r2SCAN gives BeZn4S5 [I-4m2] (remark: without LO-TO splitting) a highest Γ-point phonon frequency of 564 1/cm.
PET-OMat-S (machine-learned potential) gives LaGe2NbO8 [I-4m2] an elastic stiffness coefficient c44 of 47.47 GPa, a Poisson's ratio from the Hill-averaged bulk and shear moduli of 0.339, a longitudinal wave velocity of the polycrystalline aggregate of 6.653 km/s, an aggregate shear-wave velocity VS of 3.281 km/s and an elastic Debye temperature θD of 465.0 K.
Measurements on GeS2 (phase not stated) find a band gap of 3.4 eV. PBEsol gives GeS2 (germanium disulphide) [Fdd2] a calculated band gap of 2.36 eV.
MS1 predicts that CoV2 [I4/mcm] has a volume per atom of 12.4 Å³/atom.
In the lab, unstrained PdMn (Pm-3m) shows a volume of 15.63 Å³/atom (diffraction). PET-OMat-S (machine-learned potential) gives CsCl-type PdMn (-2% biaxial strain in the (110) plane) (remark: not the ground state) a volume per atom of 14.8 Å³/atom.
HSE06 gives KCl2 [C2/m] a lowest Γ-point phonon frequency excluding acoustic modes (imaginary reported as negative) of 41.87 1/cm.
vdW-DF-cx gives Mg2V2I3Br5 [Cm] (remark: not the ground state) a magnetic moment per atom of 0.50 Bohr magnetons per atom.
r2SCAN predicts that AlIn3P2Sb2 [Pmm2] has a calculated minimum direct band gap of 0.480 eV.
HISS gives Pd2HfP2 [P-3m1] a calculated band gap of 0.00 eV.
r2SCAN gives PdSrSb [P-6m2] (+2% uniaxial strain along [1-100]) a mean density of states in a window of roughly ±0.2 eV centred on EF of 0.510 states/eV per atom, an average Fermi velocity of 6.031 10⁵ m/s, a strain-induced change in total energy of 2.743 meV atom⁻¹ and a uniaxial stress σ (positive in tension) of 1.664 GPa.
r2SCAN gives ZnCd4S4Te [Imm2] a ΔEf of -0.76 eV atom⁻¹.
HSE06 predicts that Ag2BaGeSi [Fmm2] has a mean density of states in a window of roughly ±0.4 eV centred on EF of 0.318 states/eV per atom.
HSE06 gives CsK2Cu3As2 [R-3m] (at 8 GPa) a calculated minimum direct band gap of 1.458 eV.
r2SCAN predicts that ZrBa6Se2S6 [Fm-3m] has a volume per atom of 34.3 Å³/atom.
HSE06 predicts that Mg4GeSe4S [Cm] has a calculated band gap of 1.51 eV.
HSE06 predicts that Al4SnAs2Se [I-42m] has a highest Gamma-point phonon wavenumber of the calculated cell of 369.9 1/cm.